Calculated properties

We ran r2SCAN+rVV10 on BiLiS2 (Fd-3m, #227) and found that its computed E_g is 2.20 eV.
We ran DFT-r2SCAN on H_i in Pt2Pd5IrCo2 (P4/mmm, #123) and found that its binding energy of a single interstitial H atom is 0.02 eV, its ΔV_rel(H_i) is 3.5 Å^3, its ΔM_tot of the cell on adding one H atom is -1.06 μB and its loss of net moment upon insertion of a single hydrogen atom is 1.06 μB.
We ran DFT-r2SCAN on Fe3MnGeAs3 (Pm, #6) and found that its ρ is 7.47 g/cc, its energy relative to competing phases is 76 meV/atom, its cohesive energy is 3.83 eV atom⁻¹ and its density of states at the Fermi level is 0.44 per eV per atom.
We ran r2SCAN+rVV10 on P2O3(001) (P21, #4) and found that its surface energy is 0.07 J/m².
When Lu2P3N7(101) (P-421m, #113) is calculated with DFT-r2SCAN, the valence band maximum below the vacuum level is 5.02 eV.
When IrSn14Ti4SbO40 (P-1, #2) is calculated with r2SCANh, the computed E_g is 1.71 eV.
We ran DFT-r2SCAN on neutral V_O in Ta9O25As (I-4, #82) and found that its change in total cell magnetization due to one vacancy is 0.00 μB.
When Cu3Li (Pmmn, #59) is calculated with DFT-r2SCAN, the compression modulus is 103 GPa.
When full-Heusler Ga2IrLi(111) is calculated with learned potential, on a structure that it relaxed and DFT didn't, the MLIP adsorption energy of CO at the MLIP-relaxed geometry, without DFT relaxation is -0.95 eV.
When WNbO5 (C2/c, #15) (start: HSE06) is calculated with G0W0 from HSE06, the QP energy gap E_g from HSE06-based G0W0 is 1.31 eV, the minimum direct quasiparticle gap within a single spin channel (G_0W_0, HSE06 starting point) is 1.34 eV, the spin splitting of the conduction band edge (HSE06+G0W0) is 0.00 eV and the valence band edge spin splitting (HSE06+G0W0) is 0.00 eV.
We ran r2SCAN+U+rVV10 on MoVCuO6(01-1) (P-1, #2) and found that its surface energy is 0.51 J/m².
We ran DFT-HSE06 on CuGa2AsTe2 (I-4m2) and found that its computed E_g is 0.93 eV.
We ran DFT-r2SCAN on the (103) surface of NdIr2Si2 (I4/mmm) and found that its surface energy is 1.75 J/m².
When Co5FeHf2B2 (P4/mbm, #127) (double counting: fixed, kelvin: 600) is calculated with r2SCAN+DMFT at 600 K with a fixed double counting, paramagnetic, the gap in the paramagnetic DMFT spectral function is 0.0 eV, the largest screened local moment along one axis from paramagnetic DMFT is 2.58 μB and the maximum DMFT instantaneous local moment √⟨m_z²⟩ is 2.79 μB.
When CdBaSiSe4 (Ama2, #40) is calculated with r2SCAN+rVV10, the ρ is 4.83 g/cc, the energy relative to competing phases is -7 meV/atom and the cohesive energy is 3.92 eV atom⁻¹.
When Cs2SiTe3 (C2/m, #12) is calculated with r2SCAN+rVV10, the mean atomic volume is 43.6 Å3/atom.
When Al8Pd4Rh5RuGe2 (I-4m2, #119) is calculated with DFT-r2SCAN, the rigidity modulus is 55 GPa and the Young's modulus E is 146 GPa.
We ran r2SCAN+U, at the ground state's structure on Ca2Si5N8 (Pmn21, #31) and found that its estimated depth of the Ce³⁺ 5d level below the conduction band edge is 1.07 eV.
We ran DFT-r2SCAN on Cu7Pt5Co15Ge (P-3m1, #164) and found that its rigidity modulus is 76 GPa and its Young's modulus E is 201 GPa.
We ran r2SCAN+U+rVV10 on TiCo2Si4O12 (P-1, #2) and found that its rigidity modulus is 32 GPa and its Young's modulus E is 85 GPa.
We ran DFT-HSE06 on SnO5S (C2/c, #15) and found that its HSE06 minimum same-k energy spacing from the lowest conduction band to the next near the conduction band minimum (up to 5 eV) is 2.74 eV.
We ran DFT-r2SCAN on VTa3Cs4N8 (P-4, #81) and found that its computed E_g is 1.76 eV.
We ran DFT-r2SCAN on Tl2Zr4N3 (R-3m) and found that its magnetic moment per atom is 0.00 μB per atom.
When AlN(10-10) is calculated with DFT-r2SCAN, the surface energy is 2.42 J/m².
Experiment gives GaTe (C2/m) a bulk modulus of 30 GPa (lattice constants under pressure). We ran r2SCAN+D4 on GaTe (Cmc21, #36) and found that its compression modulus is 22 GPa.
We ran DFT-r2SCAN on Ga5In7O18 (P-62m, #189) and found that its ρ is 6.75 g/cc, its energy relative to competing phases is 11 meV/atom and its cohesive energy is 4.68 eV atom⁻¹.
When neutral V_Se in Pd2BaSe3 (P41212, #92) (Se-rich) is calculated with DFT-r2SCAN, the formation enthalpy is 2.24 eV.
We ran r2SCAN+rVV10 on HgSb2(01-12) (P-3m1, #164) (remark: perhaps lowered by a distortion) and found that its surface energy is 0.45 J/m².
We ran r2SCAN+U on SnFe6Rb6Si17O48 (P1, #1) and found that its compression modulus is 39 GPa.
When Be3Ga4AlSi3BN12 (Pc) is calculated with DFT-HSE06, the formation energy from the elements is -1.01 eV atom⁻¹.
When Au2SrO4 (P42/mmc, #131) is calculated with DFT-HSE06, the computed direct band gap is 3.11 eV.
When ordered NaHoSn0.5Ge1.5Te4 (Pm, #6) is calculated with DFT-HSE06 (remark: 4f levels left out), the computed direct band gap is 0.98 eV and the computed E_gap with SO coupling is 0.90 eV.